Computed values

## rocksalt MgO, (111) in-plane biaxial strain of -3.6%
rigid-ion Morse (force field) results
volume: 9.1 A^3/atom
experimental value: unstrained MgO (Fm-3m): volume 9.35 Å³/atom (300 K, diffraction)

## cubic As3 Sb1 Sn4 (Pm-3m, no. 221)
AM05 results
remark: doubtful: it includes the strain energy of another functional's geometry
formation energy from the elements: -0.04 eV atom⁻¹

## rocksalt NaCl (Fm-3m, no. 225)
TASK results
electron effective mass m*: 0.45 m_0

## 3C-SiC (F-43m, no. 216), ε_[110] = -0.8%, uniaxial
optB88-vdW results
volume: 10.4 A^3/atom
experimental value: unstrained SiC (F-43m): volume 10.35 Å³/atom (diffraction)